Computed values

BaFe2S3 [Cmcm, #63], uniaxial strain ∥ [100]: -1.5%
functional: PBE
remark: doubtful
unit-cell edge length a: 8.623 angstrom
length of lattice vector b: 10.79 angstrom
c-axis lattice parameter: 5.187 angstrom
density ρ: 4.749 g/cc
mean NN distance: 2.347 angstrom
shortest bond length from Fe to its first coordination sphere: 2.168 angstrom
expt.: BaFe2S3 (Cmcm): a = 8.784, b = 11.219, c = 5.286 Å (diffraction, on the paper's own axes)

ScInGa2O6 [R3, #146], under biaxial strain of +2.4% in the (0001) plane
functional: PBE
unit-cell edge length a: 5.403 angstrom
c-axis lattice parameter: 13.83 angstrom
density ρ: 5.629 g/cc
mean NN distance: 2.056 angstrom
shortest bond length from In to its first coordination sphere: 2.139 angstrom
maximum first-shell In–neighbour separation r_max: 2.333 angstrom

InGa2P2As [Imm2]
functional: PBE
unit-cell edge length a: 4.034 angstrom
length of lattice vector b: 4.051 angstrom
c-axis lattice parameter: 17.30 angstrom
density ρ: 4.594 g/cc
mean NN distance: 2.450 angstrom

TaNb2Fe3Si3 [Ima2, #46]
functional: PBE
unit-cell edge length a: 7.001 angstrom
length of lattice vector b: 10.97 angstrom
c-axis lattice parameter: 6.411 angstrom

Pb2SeTe [R-3m]
functional: PBEsol
unit-cell edge length a: 4.435 angstrom
c-axis lattice parameter: 21.71 angstrom
density ρ: 8.368 g/cc
mean NN distance: 3.102 angstrom

γ-TiAl
functional: PBEsol
unit-cell edge length a: 2.793 angstrom
c-axis lattice parameter: 4.041 angstrom
density ρ: 3.942 g/cc
mean NN distance: 2.793 angstrom
shortest bond length from Ti to its first coordination sphere: 2.793 angstrom
maximum first-shell Ti–neighbour separation r_max: 2.826 angstrom
expt.: TiAl (L1_0, P4/mmm): density 3.89 g/cm³; TiAl (tetragonal P4/mmm): a = 2.831, c = 4.067 Å (phase in multiphase Ta-doped Ti-Al alloy, XRD Rietveld refinement)

L10 NiFe [P4/mmm, #123], under biaxial strain of -0.75% in the (001) plane
functional: PBEsol
unit-cell edge length a: 2.464 angstrom
c-axis lattice parameter: 3.556 angstrom
density ρ: 8.806 g/cc
mean NN distance: 2.464 angstrom
shortest bond length from Ni to its first coordination sphere: 2.464 angstrom
maximum first-shell Ni–neighbour separation r_max: 2.490 angstrom
expt.: unstrained NiFe (P4/mmm): a = 2.533, c = 3.582 Å (diffraction); unstrained NiFe (tetrataenite, P4/mmm): density 8.275 g/cm³ (calculated from cell)

Sn2GeSi [C2/m, #12]
functional: PBE
unit-cell edge length a: 14.20 angstrom
length of lattice vector b: 4.313 angstrom
c-axis lattice parameter: 7.598 angstrom
density ρ: 4.901 g/cc
mean NN distance: 2.555 angstrom
β (conventional cell): 99.89 degrees

CuZn2ScSe4 [I-42m, #121], under biaxial strain of -2% in the (001) plane
functional: PBE
unit-cell edge length a: 5.607 angstrom
c-axis lattice parameter: 12.09 angstrom
density ρ: 4.850 g/cc
mean NN distance: 2.469 angstrom
shortest bond length from Zn to its first coordination sphere: 2.475 angstrom
maximum first-shell Zn–neighbour separation r_max: 2.475 angstrom

Ir2Co3Ni [C2/m, #12], uniaxial strain ∥ [001]: -1.2%
functional: PBEsol
unit-cell edge length a: 11.04 angstrom
length of lattice vector b: 2.591 angstrom
c-axis lattice parameter: 5.041 angstrom
density ρ: 14.62 g/cc
mean NN distance: 2.485 angstrom
shortest bond length from Ir to its first coordination sphere: 2.468 angstrom

HgCdSTe [R3m, #160], pressure: 2 GPa
functional: r2SCAN
unit-cell edge length a: 4.361 angstrom
c-axis lattice parameter: 21.38 angstrom
density ρ: 6.685 g/cc
mean NN distance: 2.595 angstrom
average Cd-site bond length (first coordination sphere): 2.504 angstrom

Ca4VO6 [R-3c]
functional: PBE+U
unit-cell edge length a: 9.370 angstrom
c-axis lattice parameter: 11.15 angstrom